First-principles data

Task: estimate the r2SCAN result for 1T-chromium ditelluride.
Answer: Cr spin moment 2.98 μ_B

Task: estimate the HSE06+D3 result for K₃Cr₂P₃S₁₂ (P2₁/c, monoclinic) (remark: it relaxed far from the starting structure).
Answer: Cr spin moment 2.79 μ_B

Task: estimate the HSEsol result for pseudo-hollandite TlCr₅Se₈.
Answer: Cr spin moment 2.98 μ_B

Q: What does HSE06 give for delafossite cuprous chromite?
A: The Cr spin moment is 2.46 μ_B.
Experiment gives it an ordered moment of 2.8 μB (for Cr, give or take 0.2, the largest moment of an elliptical helix, at 5 K, by neutron diffraction, on a single crystal).